Relaxed structures from a DFT study of Cd on Ge's site in GeSi (F-43m)

They can include metastable forms and reference structures, such as a clean host or a free molecule. Learned potentials proposed many of the starting structures, and made any amorphous part.

A periodic cell (CdGe63Si64, atomic moments summing to 1.1 μB), relaxed in r2SCAN:
128
Lattice="-11.0936 0 11.0936 0 11.0936 11.0936 -11.0936 11.0936 0" pbc="T T T"
Cd -0.005 0.006 0
Ge -5.55 5.552 0.001
Ge -5.544 2.772 2.772
Ge -5.548 8.322 2.774
Si -4.159 4.162 4.159
Si -6.936 6.934 4.158
Si -9.709 9.708 4.157
Si -12.475 12.477 4.157
Ge -5.547 0.001 5.546
Ge -8.32 2.773 5.548
Ge -2.772 2.771 5.543
Ge -5.547 5.549 5.546
Ge -11.092 5.552 5.544
Ge -13.867 8.324 5.546
Ge -8.32 8.323 5.545
Ge -2.773 8.322 5.547
Ge -11.09 11.095 5.549
Ge -5.549 11.088 5.545
Ge -8.323 13.869 5.545
Si -6.935 4.163 6.934
Si -9.705 6.934 6.93
Si -4.16 6.935 6.934
Si -12.477 9.708 6.934
Si -6.935 9.707 6.934
Si -15.254 12.481 6.932
Si -9.706 12.483 6.937
Si -12.481 15.255 6.93
Ge -8.308 -0.001 8.308
Ge -5.549 2.773 8.319
Ge -13.866 5.549 8.322
Ge -8.322 5.55 8.322
Ge -2.773 5.547 8.32
Ge -16.641 8.324 8.32
Ge -11.091 8.319 8.319
Ge -5.546 8.323 8.32
Ge -13.868 11.093 8.319
Ge -8.322 11.092 8.321
Ge -11.095 13.87 8.32
Ge -5.547 13.868 8.322
Si -9.707 4.159 9.707
Si -12.479 6.937 9.708
Si -6.931 6.934 9.706
Si -15.253 9.708 9.709
Si -9.709 9.707 9.708
Si -4.159 9.709 9.709
Si -18.027 12.479 9.711
Si -12.482 12.482 9.705
Si -6.939 12.483 9.705
Si -15.257 15.256 9.707
Si -9.708 15.256 9.706
Si -12.48 18.029 9.709
Ge -11.095 5.545 11.091
Ge -5.547 5.552 11.093
Ge -13.869 8.319 11.096
Ge -8.32 8.319 11.092
Ge -16.638 11.095 11.098
Ge -11.095 11.097 11.092
Ge -5.549 11.097 11.089
Ge -19.397 13.884 11.1
Ge -13.868 13.871 11.092
Ge -8.321 13.871 11.095
Ge -11.093 16.643 11.094
Ge -13.881 19.401 11.1
Si -12.479 4.158 12.478
Si -15.257 6.934 12.482
Si -9.711 6.935 12.476
Si -18.029 9.708 12.479
Si -12.479 9.707 12.478
Si -6.934 9.709 12.476
Si -20.733 12.547 12.54
Si -15.25 12.483 12.481
Si -9.707 12.482 12.48
Si -4.158 12.478 12.475
Si -18.014 15.268 12.481
Si -12.481 15.256 12.479
Si -6.931 15.255 12.481
Si -15.263 18.02 12.482
Si -9.708 18.03 12.48
Si -12.542 20.738 12.539
Ge -13.865 5.548 13.865
Ge -8.324 5.548 13.863
Ge -11.096 8.32 13.867
Ge -5.547 8.323 13.865
Ge -19.4 11.099 13.88
Ge -13.866 11.092 13.865
Ge -8.32 11.094 13.866
Ge -22.178 13.881 13.879
Ge -16.641 13.869 13.865
Ge -11.093 13.871 13.865
Ge -13.868 16.641 13.866
Ge -8.321 16.64 13.866
Ge -11.101 19.402 13.879
Ge -13.878 22.18 13.878
Si -12.481 12.483 15.248
Si -12.481 6.934 15.255
Si -15.252 9.707 15.252
Si -9.711 9.71 15.252
Si -18.017 12.486 15.263
Si -6.933 12.481 15.253
Si -20.801 15.268 15.265
Si -15.255 15.254 15.254
Si -9.707 15.255 15.255
Si -18.03 18.031 15.252
Si -12.485 18.02 15.261
Si -15.264 20.803 15.263
Ge -11.094 5.551 16.641
Ge -8.323 8.325 16.642
Ge -11.098 11.097 16.638
Ge -13.866 13.868 16.64
Ge -16.642 16.643 16.639
Si -12.48 9.709 18.028
Si -15.267 12.485 18.013
Si -9.712 12.48 18.027
Si -18.028 15.255 18.026
Si -12.483 15.27 18.012
Si -20.801 18.022 18.019
Si -15.254 18.03 18.027
Si -18.019 20.804 18.018
Ge -11.09 8.31 19.403
Ge -13.883 11.1 19.399
Ge -11.101 13.886 19.397
Ge -19.415 16.643 19.413
Si -12.545 12.55 20.732
Si -20.736 20.739 20.736
Si -15.268 15.27 20.799
Si -18.02 18.022 20.798
Ge -13.882 13.883 22.178
Ge -19.403 19.403 22.183

A periodic cell (CdGe63Si64, charge -1, atomic moments summing to 0.5 μB), relaxed in r2SCAN with forces of up to 0.11 eV/Å left:
128
Lattice="-11.0936 0 11.0936 0 11.0936 11.0936 -11.0936 11.0936 0" pbc="T T T"
Si -9.703 9.708 4.148
Si -4.16 4.159 4.159
Si -6.935 6.934 4.159
Si -12.478 12.483 4.152
Ge -11.093 5.55 5.546
Ge -5.548 5.547 5.546
Ge -13.865 8.325 5.54
Ge -8.323 8.323 5.545
Ge -11.089 11.095 5.537
Ge -5.547 11.093 5.546
Ge -13.866 13.863 5.546
Si -6.936 4.158 6.935
Si -9.704 6.932 6.933
Si -4.16 6.934 6.934
Si -12.476 9.711 6.929
Si -6.931 9.704 6.931
Si -15.261 12.481 6.931
Si -9.707 12.479 6.932
Si -12.482 15.256 6.93
Ge -13.865 5.548 8.322
Ge -8.325 5.542 8.325
Ge -11.093 8.322 8.318
Ge -5.545 8.323 8.323
Ge -13.872 11.093 8.316
Ge -8.319 11.092 8.318
Ge -16.652 13.858 8.327
Ge -11.094 13.868 8.318
Ge -13.864 16.643 8.323
Si -9.711 4.149 9.71
Si -12.477 6.936 9.71
Si -6.933 6.932 9.704
Si -15.26 9.71 9.709
Si -9.707 9.708 9.707
Si -4.148 9.709 9.703
Si -18.05 12.469 9.708
Si -12.483 12.479 9.703
Si -6.933 12.48 9.706
Si -15.258 15.252 9.703
Si -9.707 15.255 9.708
Si -12.47 18.038 9.7
Cd -11.073 0.001 11.072
Ge -11.096 5.541 11.094
Ge -5.546 5.549 11.093
Ge -13.872 8.321 11.094
Ge -8.318 8.321 11.092
Ge -16.651 11.095 11.097
Ge -11.094 11.097 11.095
Ge -5.537 11.096 11.089
Ge -19.414 13.868 11.112
Ge -13.869 13.867 11.092
Ge -8.318 13.868 11.095
Ge -11.094 16.644 11.095
Ge -13.862 19.413 11.101
Si -12.482 4.154 12.482
Si -15.259 6.933 12.482
Si -9.71 6.935 12.476
Si -18.047 9.703 12.473
Si -12.481 9.706 12.48
Si -6.928 9.711 12.476
Si -20.776 12.534 12.547
Si -15.255 12.478 12.479
Si -9.703 12.48 12.483
Si -4.152 12.483 12.478
Si -18.02 15.261 12.478
Si -12.479 15.252 12.479
Si -6.93 15.257 12.481
Si -15.255 18.025 12.474
Si -9.699 18.038 12.471
Si -12.54 20.779 12.538
Ge -13.865 5.549 13.864
Ge -8.323 5.547 13.864
Ge -16.647 8.326 13.861
Ge -11.094 8.321 13.87
Ge -5.541 8.324 13.865
Ge -19.404 11.113 13.873
Ge -13.87 11.091 13.868
Ge -8.316 11.092 13.871
Ge -22.17 13.892 13.889
Ge -16.64 13.868 13.865
Ge -11.092 13.868 13.868
Ge -5.546 13.862 13.865
Ge -13.864 16.644 13.863
Ge -8.324 16.642 13.864
Ge -11.101 19.414 13.86
Ge -13.887 22.176 13.887
Si -15.251 15.256 15.25
Si -18.025 18.028 15.248
Si -12.482 6.933 15.258
Si -15.256 9.702 15.256
Si -9.71 9.71 15.259
Si -18.016 12.479 15.262
Si -12.481 12.479 15.252
Si -6.931 12.48 15.261
Si -20.805 15.272 15.27
Si -9.703 15.252 15.258
Si -12.475 18.026 15.254
Si -15.268 20.81 15.268
Ge -13.861 8.326 16.647
Ge -11.1 11.096 16.648
Ge -19.415 13.868 16.637
Ge -13.866 13.868 16.639
Ge -22.182 16.645 16.642
Ge -16.638 16.641 16.638
Ge -19.41 19.412 16.638
Ge -16.642 22.179 16.642
Ge -8.327 13.857 16.651
Si -12.473 9.703 18.046
Si -15.263 12.48 18.016
Si -9.709 12.467 18.049
Si -18.028 15.252 18.026
Si -12.479 15.262 18.019
Si -20.802 18.017 18.016
Si -15.248 18.03 18.025
Si -18.016 20.804 18.015
Ge -13.874 11.114 19.403
Ge -16.638 13.869 19.413
Ge -11.113 13.868 19.412
Ge -19.411 16.639 19.411
Ge -22.149 19.398 19.399
Ge -16.639 19.412 19.409
Ge -19.399 22.146 19.398
Si -12.548 12.535 20.776
Si -15.27 15.272 20.805
Si -18.016 18.017 20.801
Si -20.765 20.759 20.765
Ge -19.399 19.397 22.149
Ge -13.889 13.893 22.169
Ge -16.643 16.645 22.181

A periodic cell (CdGe26Si27, charge +2), relaxed in HSE06:
54
Lattice="-8.3202 0 8.3202 0 8.3202 8.3202 -8.3202 8.3202 0" pbc="T T T"
Ge -5.53 5.541 0.041
Ge -2.803 0.076 2.781
Ge -0.019 2.764 2.769
Ge -8.283 5.538 2.795
Ge -2.772 5.505 2.761
Ge -5.499 8.275 2.823
Si -4.17 4.147 4.151
Si -6.929 6.931 4.192
Si -9.697 9.709 4.186
Ge -5.543 0.077 5.516
Ge -2.779 2.778 5.543
Ge -11.093 5.549 5.548
Ge -5.561 5.505 5.549
Ge -0.058 5.553 5.518
Ge -2.826 8.293 5.495
Ge -5.56 11.09 5.544
Ge -8.323 8.31 5.558
Si -6.966 4.136 6.927
Si -9.707 6.928 6.935
Si -4.206 6.941 6.908
Si -12.458 9.707 6.944
Si -6.945 9.712 6.928
Si -9.707 12.468 6.933
Cd -8.336 0.093 8.304
Ge -5.559 2.761 8.294
Ge -8.332 5.526 8.31
Ge -2.798 5.557 8.259
Ge -11.085 8.309 8.318
Ge -5.575 8.311 8.308
Ge -8.328 11.088 8.314
Ge -2.787 11.084 8.302
Si -9.709 4.136 9.68
Si -12.45 6.931 9.713
Si -6.958 6.929 9.684
Si -9.715 9.712 9.695
Si -4.197 9.714 9.67
Si -12.496 12.47 9.719
Si -6.948 12.467 9.694
Si -15.107 9.724 9.864
Si -9.859 15.092 9.87
Ge -5.571 5.553 11.071
Ge -8.334 8.312 11.066
Ge -11.098 11.091 11.082
Ge -5.558 11.093 11.082
Si -9.732 6.941 12.435
Si -6.972 9.717 12.442
Si -12.486 9.718 12.475
Si -15.245 12.472 12.47
Si -9.729 12.475 12.473
Si -12.49 15.216 12.472
Ge -8.348 11.087 13.848
Si -9.842 9.721 15.11
Si -15.096 15.091 15.097
Si -12.483 12.471 15.231

A periodic cell (CdGe26Si27, charge +1, net moment 1 μB), relaxed in HSE06:
54
Lattice="-8.3202 0 8.3202 0 8.3202 8.3202 -8.3202 8.3202 0" pbc="T T T"
Ge -5.522 5.537 0.034
Ge -2.771 0.062 2.769
Ge -5.542 2.772 2.778
Ge -8.287 5.534 2.803
Ge -2.766 5.533 2.77
Ge -5.512 8.319 2.81
Si -4.16 4.163 4.16
Si -6.92 6.943 4.179
Si -9.685 9.717 4.178
Ge -5.553 0.062 5.547
Ge -2.777 2.776 5.544
Ge -0.032 5.547 5.526
Ge -5.55 5.533 5.554
Ge -11.086 5.557 5.555
Ge -8.312 8.319 5.558
Si -6.949 4.151 6.933
Si -9.699 6.939 6.941
Si -4.174 6.95 6.917
Si -6.93 9.718 6.932
Si -9.705 12.467 6.935
Si -12.464 9.715 6.955
Cd -8.327 0.063 8.314
Ge -5.547 2.784 8.32
Ge -8.321 5.541 8.32
Ge -2.79 5.549 8.286
Ge -11.083 8.319 8.328
Ge -5.556 8.319 8.313
Ge -8.319 11.092 8.322
Si -9.705 4.15 9.694
Si -12.463 6.943 9.721
Si -6.943 6.941 9.697
Si -9.709 9.718 9.709
Si -4.172 9.721 9.68
Si -12.486 12.477 9.717
Si -6.932 12.466 9.709
Si -15.155 9.731 9.813
Si -9.788 15.112 9.816
Ge -8.316 2.787 11.098
Ge -5.557 5.56 11.083
Ge -8.327 8.32 11.084
Ge -11.095 11.101 11.097
Si -9.723 6.95 12.466
Si -12.478 9.711 12.482
Si -6.961 9.722 12.466
Si -15.244 12.478 12.477
Si -9.713 12.481 12.484
Si -12.48 15.235 12.48
Ge -11.118 8.334 13.842
Ge -13.863 11.101 13.866
Ge -8.346 11.107 13.858
Si -9.784 9.732 15.167
Si -12.474 12.479 15.248
Si -15.15 15.112 15.166
Ge -11.098 11.104 16.619

A periodic cell (CdGe26Si27, net moment 2 μB), relaxed in HSE06:
54
Lattice="-8.3202 0 8.3202 0 8.3202 8.3202 -8.3202 8.3202 0" pbc="T T T"
Ge -5.529 5.54 0.013
Ge -2.787 0.031 2.787
Ge -5.549 2.777 2.771
Ge -8.309 5.539 2.794
Ge -5.514 8.317 2.807
Si -4.16 4.166 4.16
Si -6.927 6.941 4.17
Si -9.695 9.718 4.171
Ge -5.535 0.032 5.532
Ge -2.77 2.781 5.55
Ge -11.092 5.544 5.549
Ge -5.552 5.535 5.555
Ge -8.318 8.317 5.555
Si -6.944 4.144 6.932
Si -9.704 6.932 6.937
Si -4.167 6.946 6.924
Si -12.47 9.718 6.944
Si -6.932 9.717 6.934
Si -9.702 12.49 6.937
Cd -8.328 0.046 8.314
Ge -8.32 5.533 8.319
Ge -2.784 5.55 8.308
Ge -11.086 8.317 8.322
Ge -5.552 8.317 8.32
Ge -13.866 11.092 8.329
Ge -8.319 11.096 8.321
Si -9.706 4.144 9.697
Si -12.47 6.941 9.714
Si -6.939 6.934 9.701
Si -9.707 9.717 9.707
Si -4.166 9.721 9.692
Si -12.482 12.482 9.707
Si -6.936 12.489 9.705
Si -15.162 9.726 9.803
Si -9.779 15.172 9.802
Ge -11.085 5.535 11.088
Ge -5.55 5.547 11.09
Ge -8.321 8.318 11.088
Ge -16.628 11.092 11.097
Ge -11.093 11.098 11.096
Si -9.716 6.946 12.473
Si -12.479 9.713 12.482
Si -6.949 9.723 12.473
Si -15.254 12.483 12.479
Si -9.702 12.483 12.483
Si -12.48 15.252 12.481
Ge -11.119 8.329 13.841
Ge -8.331 5.549 13.854
Ge -13.865 11.098 13.867
Ge -8.348 11.092 13.859
Si -9.782 9.728 15.172
Si -15.161 15.171 15.178
Si -12.477 12.482 15.258
Ge -11.098 11.091 16.614

A periodic cell (CdGe26Si27), relaxed in HSE06 with forces of up to 0.14 eV/Å left:
54
Lattice="-8.3202 0 8.3202 0 8.3202 8.3202 -8.3202 8.3202 0" pbc="T T T"
Ge -5.528 5.525 0.023
Ge -2.724 0.038 2.726
Ge -5.533 2.751 2.784
Ge -8.296 5.522 2.799
Si -4.16 4.163 4.161
Si -6.922 6.952 4.156
Si -9.675 9.717 4.154
Ge -2.786 2.75 5.536
Ge -0.022 5.518 5.518
Ge -5.544 5.554 5.546
Ge -5.597 0.038 5.593
Ge -11.088 5.563 5.553
Ge -8.312 8.32 5.552
Si -6.93 4.156 6.931
Si -9.699 6.94 6.941
Si -4.152 6.952 6.922
Si -6.927 9.719 6.929
Si -9.718 12.452 6.922
Si -12.49 9.714 6.966
Cd -8.317 0.067 8.323
Ge -8.319 5.538 8.321
Ge -2.796 5.521 8.297
Ge -11.09 8.319 8.328
Ge -5.548 8.32 8.314
Ge -8.32 11.094 8.321
Ge -13.863 11.119 8.355
Si -9.709 4.157 9.71
Si -6.941 6.943 9.699
Si -12.488 6.953 9.718
Si -9.712 9.719 9.712
Si -4.151 9.718 9.675
Si -12.491 12.481 9.712
Si -6.922 12.454 9.718
Si -9.736 15.084 9.74
Si -15.217 9.739 9.754
Ge -11.097 5.553 11.094
Ge -5.548 5.569 11.09
Ge -8.326 8.321 11.091
Ge -13.86 8.36 11.103
Ge -16.605 11.123 11.101
Ge -11.098 11.106 11.103
Si -9.718 6.951 12.483
Si -12.48 9.698 12.48
Si -6.964 9.72 12.486
Si -15.248 12.481 12.471
Si -9.705 12.483 12.491
Si -12.477 15.258 12.483
Ge -11.101 8.359 13.856
Ge -13.856 11.106 13.863
Ge -8.353 11.117 13.865
Si -9.745 9.736 15.207
Si -15.23 15.084 15.218
Si -12.469 12.483 15.256
Ge -11.092 11.115 16.608

A periodic cell (CdGe26Si27, charge -1, net moment 1 μB), relaxed in HSE06:
54
Lattice="-8.3202 0 8.3202 0 8.3202 8.3202 -8.3202 8.3202 0" pbc="T T T"
Ge -5.544 2.77 2.776
Ge -11.08 8.32 2.762
Si -6.93 6.946 4.145
Si -4.16 4.174 4.159
Si -9.696 9.717 4.151
Ge -2.778 2.77 5.543
Ge -11.092 5.547 5.548
Ge -5.551 5.559 5.549
Ge -8.318 8.321 5.544
Si -6.931 4.154 6.932
Si -9.705 6.939 6.936
Si -4.146 6.945 6.929
Si -12.491 9.716 6.944
Si -6.929 9.713 6.931
Si -9.71 12.48 6.93
Cd -8.317 0.018 8.324
Ge -8.32 5.542 8.32
Ge -11.097 8.321 8.322
Ge -5.543 8.32 8.319
Ge -13.863 11.105 8.35
Ge -8.32 11.094 8.321
Ge -11.108 13.849 8.326
Si -9.708 4.155 9.709
Si -12.496 6.947 9.71
Si -6.934 6.938 9.705
Si -15.225 9.741 9.741
Si -9.711 9.714 9.712
Si -4.149 9.716 9.697
Si -12.485 12.477 9.704
Si -6.931 12.483 9.709
Si -9.737 15.164 9.739
Ge -5.547 5.548 11.093
Ge -11.092 5.559 11.088
Ge -8.321 8.32 11.097
Ge -13.867 8.358 11.095
Ge -16.611 11.108 11.1
Ge -11.099 11.096 11.106
Ge -8.328 13.851 11.108
Si -9.711 6.945 12.493
Si -12.478 9.688 12.483
Si -6.943 9.717 12.49
Si -15.256 12.478 12.476
Si -9.698 12.478 12.489
Si -12.479 15.259 12.481
Ge -5.56 8.319 13.879
Ge -11.092 8.356 13.867
Ge -13.855 11.095 13.861
Ge -8.349 11.102 13.865
Ge -16.634 13.848 13.851
Si -9.732 9.735 15.225
Si -15.226 15.164 15.22
Si -12.471 12.478 15.262
Ge -11.094 11.102 16.611
Ge -13.855 13.851 16.632

A periodic cell (CdGe26Si27, charge -2), relaxed in HSE06:
54
Lattice="-8.3202 0 8.3202 0 8.3202 8.3202 -8.3202 8.3202 0" pbc="T T T"
Si -6.938 6.943 4.134
Si -9.712 9.717 4.149
Si -4.161 4.178 4.159
Ge -5.553 5.562 5.549
Ge -8.323 8.318 5.539
Ge -2.768 2.783 5.551
Si -6.928 4.149 6.929
Si -9.707 6.934 6.933
Si -4.138 6.94 6.937
Si -12.491 9.717 6.928
Si -6.933 9.71 6.933
Si -9.703 12.511 6.937
Ge -8.319 5.534 8.32
Ge -11.101 8.319 8.318
Ge -5.538 8.317 8.323
Ge -8.32 11.101 8.32
Cd -8.318 16.619 8.325
Ge -13.861 11.092 8.351
Ge -11.097 13.861 8.358
Si -9.71 4.15 9.711
Si -12.504 6.942 9.702
Si -6.931 6.933 9.709
Si -15.238 9.738 9.722
Si -9.706 9.711 9.708
Si -4.149 9.716 9.713
Si -12.482 12.475 9.693
Si -6.939 12.514 9.702
Si -9.748 15.237 9.745
Ge -11.09 5.562 11.088
Ge -8.316 8.318 11.102
Ge -13.874 8.358 11.086
Ge -16.61 11.091 11.098
Ge -11.098 11.088 11.104
Ge -5.554 11.104 11.086
Ge -13.864 13.85 11.097
Ge -8.359 13.865 11.094
Ge -11.108 16.61 11.11
Si -9.703 6.94 12.503
Si -12.478 9.682 12.483
Si -6.927 9.716 12.492
Si -15.269 12.475 12.478
Si -9.686 12.474 12.487
Si -12.479 15.259 12.482
Ge -11.084 8.355 13.876
Ge -13.858 11.088 13.861
Ge -8.349 11.087 13.867
Ge -11.093 13.848 13.867
Ge -16.603 13.862 13.865
Ge -13.852 16.61 13.853
Si -9.717 9.731 15.243
Si -15.217 15.237 15.215
Si -12.474 12.474 15.273
Ge -11.094 11.088 16.611
Ge -13.865 13.863 16.601

A periodic cell (CdGe26Si27, charge +2), relaxed in DD-RSH-CAM:
54
Lattice="-8.3202 0 8.3202 0 8.3202 8.3202 -8.3202 8.3202 0" pbc="T T T"
Ge -5.53 5.542 0.04
Ge -2.805 0.077 2.783
Ge -0.019 2.765 2.768
Ge -8.284 5.54 2.794
Ge -2.772 5.505 2.761
Ge -5.499 8.274 2.822
Si -4.17 4.146 4.151
Si -6.929 6.931 4.192
Si -9.696 9.709 4.186
Ge -5.541 0.077 5.514
Ge -2.778 2.778 5.544
Ge -11.093 5.55 5.549
Ge -5.562 5.504 5.548
Ge -0.057 5.554 5.517
Ge -2.825 8.292 5.497
Ge -5.56 11.092 5.544
Ge -8.323 8.31 5.558
Si -6.967 4.136 6.927
Si -9.706 6.929 6.936
Si -4.208 6.94 6.907
Si -12.458 9.707 6.944
Si -6.945 9.713 6.928
Si -9.707 12.47 6.933
Cd -8.331 0.073 8.308
Ge -5.56 2.762 8.294
Ge -8.332 5.527 8.31
Ge -2.8 5.557 8.26
Ge -11.085 8.31 8.318
Ge -5.575 8.311 8.307
Ge -8.328 11.089 8.313
Ge -2.786 11.082 8.303
Si -9.709 4.135 9.68
Si -12.449 6.931 9.713
Si -6.958 6.93 9.684
Si -9.715 9.713 9.695
Si -4.198 9.714 9.67
Si -12.497 12.47 9.716
Si -6.948 12.469 9.693
Si -15.105 9.73 9.865
Si -9.863 15.093 9.87
Ge -5.572 5.554 11.07
Ge -8.335 8.312 11.066
Ge -11.098 11.093 11.081
Ge -5.56 11.094 11.081
Si -9.733 6.94 12.435
Si -6.972 9.716 12.442
Si -12.485 9.719 12.476
Si -15.248 12.473 12.469
Si -9.727 12.475 12.474
Si -12.49 15.218 12.472
Ge -8.348 11.086 13.849
Si -9.84 9.721 15.113
Si -15.095 15.092 15.094
Si -12.482 12.47 15.233

A periodic cell (CdGe26Si27, charge +1, net moment 1 μB), relaxed in DD-RSH-CAM:
54
Lattice="-8.3202 0 8.3202 0 8.3202 8.3202 -8.3202 8.3202 0" pbc="T T T"
Ge -5.521 5.537 0.034
Ge -2.773 0.061 2.772
Ge -5.542 2.772 2.778
Ge -8.287 5.535 2.803
Ge -2.766 5.533 2.77
Ge -5.512 8.319 2.809
Si -4.16 4.162 4.16
Si -6.92 6.942 4.178
Si -9.685 9.717 4.177
Ge -5.551 0.062 5.545
Ge -2.776 2.776 5.544
Ge -0.032 5.547 5.526
Ge -5.55 5.532 5.554
Ge -11.086 5.558 5.555
Ge -8.312 8.319 5.558
Si -6.949 4.15 6.933
Si -9.699 6.939 6.941
Si -4.174 6.949 6.917
Si -6.931 9.718 6.932
Si -9.705 12.468 6.934
Si -12.465 9.715 6.955
Cd -8.324 0.052 8.317
Ge -5.546 2.785 8.32
Ge -8.32 5.541 8.32
Ge -2.791 5.549 8.286
Ge -11.083 8.319 8.328
Ge -5.555 8.32 8.313
Ge -8.319 11.094 8.322
Si -9.705 4.149 9.694
Si -12.463 6.942 9.721
Si -6.943 6.941 9.697
Si -9.709 9.718 9.709
Si -4.172 9.72 9.68
Si -12.487 12.478 9.716
Si -6.932 12.467 9.709
Si -15.154 9.735 9.814
Si -9.795 15.112 9.82
Ge -8.315 2.787 11.098
Ge -5.557 5.561 11.083
Ge -8.327 8.32 11.084
Ge -11.095 11.102 11.096
Si -9.723 6.949 12.466
Si -12.478 9.712 12.482
Si -6.961 9.722 12.466
Si -15.245 12.479 12.476
Si -9.712 12.481 12.484
Si -12.48 15.237 12.48
Ge -11.118 8.334 13.842
Ge -13.864 11.102 13.866
Ge -8.346 11.107 13.858
Si -9.784 9.733 15.168
Si -12.473 12.479 15.248
Si -15.145 15.112 15.16
Ge -11.098 11.103 16.619

A periodic cell (CdGe26Si27, net moment 2 μB), relaxed in DD-RSH-CAM:
54
Lattice="-8.3202 0 8.3202 0 8.3202 8.3202 -8.3202 8.3202 0" pbc="T T T"
Ge -5.529 5.54 0.013
Ge -2.788 0.032 2.788
Ge -5.549 2.778 2.771
Ge -8.309 5.539 2.793
Ge -5.514 8.317 2.807
Si -4.16 4.166 4.16
Si -6.927 6.941 4.17
Si -9.695 9.719 4.171
Ge -5.534 0.033 5.531
Ge -11.092 5.544 5.549
Ge -2.77 2.781 5.55
Ge -5.552 5.535 5.555
Ge -8.318 8.317 5.554
Si -6.945 4.144 6.931
Si -9.704 6.933 6.937
Si -4.167 6.946 6.924
Si -12.47 9.718 6.944
Si -6.933 9.716 6.934
Si -9.702 12.491 6.938
Cd -8.325 0.039 8.316
Ge -8.32 5.533 8.319
Ge -2.784 5.55 8.307
Ge -11.087 8.317 8.322
Ge -5.552 8.317 8.32
Ge -13.866 11.092 8.329
Ge -8.319 11.097 8.321
Si -9.706 4.144 9.697
Si -12.47 6.94 9.715
Si -6.939 6.934 9.701
Si -9.707 9.716 9.707
Si -4.166 9.722 9.692
Si -12.483 12.481 9.707
Si -6.936 12.49 9.705
Si -15.16 9.731 9.805
Si -9.784 15.169 9.806
Ge -11.084 5.534 11.088
Ge -5.551 5.547 11.09
Ge -8.321 8.318 11.088
Ge -16.629 11.093 11.097
Ge -11.092 11.098 11.095
Si -9.716 6.946 12.473
Si -12.478 9.714 12.482
Si -6.948 9.723 12.473
Si -15.255 12.483 12.479
Si -9.702 12.483 12.483
Si -12.48 15.252 12.481
Ge -11.118 8.329 13.841
Ge -8.332 5.549 13.854
Ge -13.866 11.098 13.867
Ge -8.348 11.092 13.86
Si -9.783 9.73 15.172
Si -15.158 15.168 15.173
Si -12.476 12.481 15.258
Ge -11.098 11.091 16.615

A periodic cell (CdGe26Si27), relaxed in DD-RSH-CAM:
54
Lattice="-8.3202 0 8.3202 0 8.3202 8.3202 -8.3202 8.3202 0" pbc="T T T"
Ge -5.524 5.527 0.022
Ge -2.734 0.04 2.735
Ge -5.536 2.756 2.783
Ge -8.297 5.524 2.801
Si -4.16 4.164 4.16
Si -6.921 6.952 4.157
Si -9.678 9.718 4.156
Ge -2.784 2.755 5.537
Ge -0.021 5.521 5.517
Ge -5.546 5.551 5.548
Ge -5.587 0.039 5.584
Ge -11.088 5.564 5.553
Ge -8.313 8.32 5.551
Si -6.932 4.153 6.932
Si -9.699 6.941 6.942
Si -4.154 6.953 6.921
Si -6.929 9.719 6.93
Si -9.716 12.458 6.924
Si -12.487 9.716 6.963
Cd -8.318 0.045 8.322
Ge -8.319 5.537 8.32
Ge -2.797 5.524 8.298
Ge -11.09 8.319 8.327
Ge -5.549 8.32 8.314
Ge -8.32 11.095 8.321
Ge -13.863 11.116 8.353
Si -9.708 4.153 9.709
Si -6.942 6.943 9.698
Si -12.486 6.952 9.719
Si -9.711 9.718 9.711
Si -4.154 9.719 9.677
Si -12.491 12.481 9.712
Si -6.923 12.46 9.716
Si -15.214 9.736 9.756
Si -9.751 15.089 9.756
Ge -11.095 5.551 11.093
Ge -5.549 5.57 11.09
Ge -8.326 8.321 11.091
Ge -13.858 8.359 11.104
Ge -16.606 11.119 11.101
Ge -11.098 11.105 11.102
Si -9.719 6.951 12.482
Si -12.479 9.698 12.481
Si -6.962 9.721 12.484
Si -15.247 12.482 12.47
Si -9.706 12.482 12.491
Si -12.478 15.259 12.483
Ge -11.101 8.358 13.856
Ge -13.857 11.105 13.863
Ge -8.353 11.114 13.865
Si -9.746 9.734 15.207
Si -15.212 15.09 15.203
Si -12.468 12.482 15.255
Ge -11.093 11.112 16.608

A periodic cell (CdGe26Si27, charge -1, net moment 1 μB), relaxed in DD-RSH-CAM:
54
Lattice="-8.3202 0 8.3202 0 8.3202 8.3202 -8.3202 8.3202 0" pbc="T T T"
Ge -2.76 0.003 2.762
Ge -5.543 2.765 2.777
Si -6.926 6.949 4.144
Si -9.693 9.72 4.149
Si -4.161 4.174 4.159
Ge -2.78 2.763 5.542
Ge -11.091 5.542 5.549
Ge -8.317 8.319 5.542
Ge -8.321 13.849 5.532
Ge -5.56 0.003 5.558
Ge -5.552 5.556 5.55
Si -6.932 4.153 6.932
Si -9.704 6.94 6.936
Si -4.144 6.947 6.924
Si -12.494 9.719 6.947
Si -6.927 9.714 6.929
Si -9.712 12.476 6.928
Cd -8.317 0.018 8.323
Ge -8.319 5.538 8.321
Ge -11.099 8.319 8.323
Ge -5.54 8.318 8.318
Ge -8.32 11.091 8.32
Ge -11.106 13.85 8.319
Ge -5.535 13.852 8.319
Ge -13.864 11.106 8.353
Si -9.708 4.152 9.709
Si -12.498 6.949 9.715
Si -6.934 6.939 9.706
Si -15.222 9.746 9.743
Si -9.711 9.714 9.712
Si -4.148 9.72 9.694
Si -12.481 12.482 9.699
Si -6.93 12.481 9.71
Si -9.745 15.155 9.747
Ge -11.091 5.556 11.088
Ge -8.322 8.318 11.1
Ge -13.868 8.361 11.094
Ge -16.608 11.107 11.098
Ge -11.101 11.095 11.106
Ge -13.865 13.865 11.095
Ge -8.321 13.851 11.108
Si -9.715 6.947 12.495
Si -12.478 9.688 12.483
Si -6.946 9.721 12.491
Si -15.262 12.482 12.479
Si -9.694 12.481 12.485
Si -12.478 15.261 12.482
Ge -11.09 8.36 13.869
Ge -13.855 11.096 13.859
Ge -8.352 11.103 13.867
Si -9.734 9.741 15.222
Si -15.217 15.155 15.213
Si -12.475 12.481 15.266
Ge -11.092 11.102 16.608
